Compound; Space group; measured; Functional; Remark; Result
ThOTe(001) grown on InP(100); -; -; r2SCAN+rVV10; -; "work of separation 0.571 J/m²; shortest distance across 3.07 Å; interface dipole -0.0258 eV"
YOI/W₀.₇₅Mo₀.₂₅Te₂ vdW heterojunction; -; -; r2SCAN+rVV10 with HSE06 band edges; -; electron barrier from the lower sheet into the upper 1.16 eV
BaMg₂P₂(0001) grown on Ag₃AsS₄(010); -; -; r2SCAN+rVV10; -; "work of separation 0.919 J/m²; shortest distance across 2.16 Å; interface dipole -1.23 eV"
SiTe₂(011̄1) grown on Ta₃S₂(010); -; -; r2SCAN+rVV10; -; "work of separation 0.303 J/m²; shortest distance across 3.53 Å; contact potential -0.222 eV"
WSi; P2₁3, #198; -; r2SCAN; -; bulk modulus 249 GPa
AuRu deposited on a-HfO₂; -; -; r2SCAN; a learned potential made the glass; "work function of the parted electrode 4.86 eV; unrelaxed work of separation 0.593 J/m²"
P4/nmm AgLaOS(102) on F-43m CdS(110); -; -; r2SCAN+rVV10; -; "work of separation 0.827 J/m²; shortest distance across 2.24 Å; interface dipole -0.953 eV"
I-42m V3S(110) on I-42d MgSiAs2(110); -; -; r2SCAN+rVV10 with HSE06 band edges; this method failed a lab check: a barrier's change between two metals on one substrate; "electron barrier 0.696 eV; hole barrier 1.06 eV"
CaS(100)/BaSrTi₂O₆(110) [perovskite (100)] junction; -; -; r2SCAN+rVV10 with HSE06 band edges; -; "valence offset (film less substrate) 1.89 eV; conduction offset (film less substrate) 1.98 eV"
P-62m Pd2Si(10-10) on P63cm GdInO3(11-20), fit 2; -; -; r2SCAN+rVV10 with HSE06 band edges; "this method failed a lab check: a barrier's change between two metals on one substrate; 4f levels left out"; "electron barrier 0.207 eV; hole barrier 3.33 eV"
I41/amd Sn(110) on I4/mmm Pa(110); -; -; r2SCAN+rVV10; -; "work of separation 2.27 J/m²; shortest distance across 3.15 Å; contact potential 0.835 eV"
P63/mmc Ru(0001) on R-3c FeBO3(0001); -; -; r2SCAN+rVV10; this method failed a lab check: work of separation; work of separation 1.69 J/m²
I4/mmm Ca4Bi2O(001) on Fd-3m Si(111), fit 3; -; -; r2SCAN+rVV10; -; shortest distance across 2.82 Å
Cmcm SnSe(010) on I4/m Ba2CaWO6(110); -; -; r2SCAN+rVV10; -; "work of separation 0.902 J/m²; shortest distance across 2.17 Å; interface dipole 2.15 eV"
TiAlN₂(001) [rock salt (100)] grown on ferroelectric orthorhombic ZrO₂(110); -; -; r2SCAN+rVV10; -; "shortest distance across 1.89 Å; interface dipole -0.968 eV"
HfO₂(001) (tetragonal zirconia structure)/Co(0001) interface; -; -; r2SCAN+rVV10; -; spacing 1.60 Å
Y₄C₅(100) grown on InGa₃N₄(010) [wurtzite (11-20)]; -; -; r2SCAN+rVV10; -; "shortest distance across 2.25 Å; interface dipole -0.759 eV"
WSeTe on PtSe2; -; -; r2SCAN+rVV10 with HSE06 band edges; this method failed a lab check: barrier for holes; hole barrier from the lower sheet into the upper -1.03 eV
Ti₄ZnN₂; R3̄m, #166; -; r2SCAN; -; formation energy -1.3 eV per atom
TiV deposited on a-Al₂O₃; -; -; r2SCAN; a learned potential made the glass; "work function of the parted electrode 3.63 eV; unrelaxed work of separation 3.68 J/m²"
Pm-3m SrTiO3(100) on P63mc InN(10-10); -; -; r2SCAN+rVV10; -; "work of separation 1.64 J/m²; shortest distance across 1.91 Å; interface dipole 0.413 eV"
TaBO₄(110) grown on CaGe₂O₅(010); -; -; r2SCAN+rVV10; -; "work of separation 1.26 J/m²; shortest distance across 1.97 Å; interface dipole 0.615 eV"
CaSe(100)/BaHfN₂(001) junction; -; -; r2SCAN+rVV10 with HSE06 band edges; -; "valence offset (film less substrate) 0.0613 eV; conduction offset (film less substrate) 0.766 eV"
calcium bismuth tantalate (CaBi₂Ta₂O₉); Cmc2₁, #36; volume = 13.21 Å³/atom (diffraction); r2SCAN; -; volume 13 Å³ per atom
Ga₀.₄₃₇₅In₀.₅₆₂₅As/In₀.₉₃₇₅Al₀.₀₆₂₅As₀.₈₇₅P₀.₁₂₅ interface on a (001) In₀.₆₂₅Al₀.₃₇₅As substrate; -; -; HSE06 + spin-orbit coupling; -; "electron barrier from the first layer into the second 0.0194 eV; hole barrier from the first layer into the second 0.0196 eV; calculated first layer's gap 0.540 eV; calculated second layer's gap 0.579 eV"
XeF₂(101)/hexagonal MoTe₂(0001) junction; -; -; r2SCAN+rVV10 with HSE06 band edges; -; "valence offset (film less substrate) -3.08 eV; conduction offset (film less substrate) -0.406 eV"
KErTe₂(101̄4) grown on hexagonal BN(0001); -; -; r2SCAN+rVV10; -; "work of separation 0.275 J/m²; shortest distance across 3.50 Å; interface dipole 0.365 eV"
F-43m GaSb(110) on F-43m SiGe(110); -; -; r2SCAN+rVV10; -; "work of separation 1.47 J/m²; shortest distance across 2.37 Å; interface dipole -0.501 eV"
CuBr(110) grown on MoSe₂(0001); -; -; r2SCAN+rVV10; -; "work of separation 0.157 J/m²; shortest distance across 2.43 Å; interface dipole 0.408 eV"
Au(100) grown on LuMg(100), fit 2; -; -; r2SCAN+rVV10; -; "work of separation 4.72 J/m²; shortest distance across 2.59 Å; contact potential 2.02 eV"
MgTi₂O₅(001) grown on SnNb₂O₆(100); -; -; r2SCAN+rVV10; -; "work of separation 0.607 J/m²; shortest distance across 2.10 Å; interface dipole -0.537 eV"
Ir(111) grown on Mg₂Si(111); -; -; r2SCAN+rVV10; this method failed a lab check: work of separation; work of separation 2.61 J/m²